With HSE06@PBE, we obtain for Cd2SnGeO6 (R3) a computed band gap of 3.1 eV.
Calculations on HfTe5 (Cmcm) ((010)-plane biaxial strain: -1%) with PBE+D3(BJ) yield a lattice constant a of 3.916 Å, a lattice constant b of 14.31 Å, a lattice constant c of 13.36 Å, a density of 7.247 g/cm³, a mean distance to the nearest neighbour of 2.886 Å and a shortest distance from Te to its first shell of neighbours of 2.801 Å. In the lab, HfTe5 (Cmcm) shows a = 3.964, b = 14.443, c = 13.684 Å (10 K, powder diffraction, on the paper's own axes). In the lab, unstrained HfTe5 (Cmcm) shows a density of 6.858 g/cm³ (X-ray lattice constants).